We ran vdW-DF on GaS (space group No. 166) (-2% biaxial strain in the (10-10) plane) and found that its effective mass of electrons is 0.37 m₀.

When AgC₂N₃ (space group No. 62) (at 2 GPa) is calculated with r2SCAN meta-GGA, the lattice parameter a is 16.02 Å, the unit-cell parameter b is 3.327 Å, the lattice parameter c is 5.954 Å, the density is 3.639 g cm⁻³, the average nearest-neighbor distance is 1.341 Å and the distance from carbon to the closest atom in its first coordination shell is 1.170 Å. Experiment gives AgC2N3 (Pnma) a = 16.133, b = 3.612, c = 5.983 Å (diffraction, on the paper's own axes).

When C₂H₈Cl₂N₄Se₂Zn (space group No. 2) is calculated with HSE06+D3 (remark: doubtful), the effective mass of electrons is 1.81 m₀.

We ran MS2 on CuAgIn2S3Te (space group Cm) (remark: doubtful: it includes the strain energy of another functional's geometry) and found that its ΔH_f is -0.36 eV atom⁻¹.

We ran BLYP on Ca2HfO4 (space group I4/mmm) and found that its directional harmonic mean hole mass ⟨1/m_h*⟩⁻¹ is 1.436 m₀.

We ran SevenNet-0 (machine-learned potential) on PtNi₆Au (space group No. 123) (-2.25% biaxial strain in the (001) plane) and found that its strain energy per atom is 5.941 meV per atom and its direction-averaged in-plane stress σ_ip (positive for tension) is -3.660 GPa.

We ran DFT (PBEsol) on Ba₂LuRuO₆ (space group No. 225) and found that its maximum atom-resolved spin moment is 1.830 Bohr magnetons. Experiment gives it an ordered moment of 2.43 μB (for Ru, with the magnetic form factor of Zr⁺, at 5 K, by neutron diffraction, on a powder).

We ran SevenNet-0 (machine-learned potential) on MnFeCo₂₀Pd₂ (space group No. 38) (remark: without LO-TO splitting) and found that its highest optical phonon frequency at Γ is 321 cm-1.

We ran r2SCAN+D3(BJ) on V3Se2Te4 (space group P3m1) (no spin) and found that its average DOS within approximately ±0.2 eV of the Fermi level is 1.142 states/eV per atom and its total energy referenced to the ferromagnetically initialised calculation is 194.2 meV per V atom.

When K₂AgAuS₂ (space group No. 187) (P-6m2 order with 50% unlike pairs) is calculated with DFT (PBEsol), the volume per atom is 24.3 Å³/atom.

We ran HISS on TaRuCoGa (space group F-43m) (+1% biaxial strain in the (111) plane) and found that its average DOS within approximately ±0.2 eV of the Fermi level is 0.231 states/eV per atom, its spin polarization around the Fermi energy is 99.97 % and its maximum atom-resolved spin moment is 1.592 Bohr magnetons.

When TaRu₃ (space group No. 221) is calculated with PBEsol+SOC, the C44 is 190.0 GPa, the ν_H is 0.293, the longitudinal sound velocity v_l (polycrystalline) is 5.966 km s⁻¹, the polycrystalline transverse sound velocity is 3.227 km s⁻¹ and the θ_D^el is 441.6 K.

We ran DFT (PBEsol) on NiSnN₂ (space group No. 122) and found that its volume per atom is 12.6 Å³/atom.

We ran HSE06 hybrid DFT on LiPtPd₂ (space group No. 123) (remark: without LO-TO splitting) and found that its highest optical phonon frequency at Γ is 354 cm-1.

We ran r2SCAN+rVV10 on V₃InN (space group No. 63) (remark: doubtful: it includes the strain energy of another functional's geometry) and found that its ΔH_f is -0.58 eV atom⁻¹.

We ran r2SCAN+D3(BJ) on BaAs₂H₈ (space group No. 12) and found that its directional harmonic mean hole mass ⟨1/m_h*⟩⁻¹ is 0.522 m₀.